Sr2Ca2SbBiO [I4mm, no. 107], -2% uniaxial strain along [001] | r²SCAN | theoretical band gap 1.15 eV
scheelite HfGeO4 | GGA-PBEsol | theoretical band gap 4.21 eV
rutile RuO2, +1% biaxial strain in the (110) plane | HSE | theoretical band gap 0.00 eV [experimental value: unstrained RuO2 (P42/mnm): band gap 0 eV (a metal, no gap)]
CaPdF6 [Fm-3m], +3% biaxial strain in the (111) plane | LC-ωPBE | theoretical band gap 10.15 eV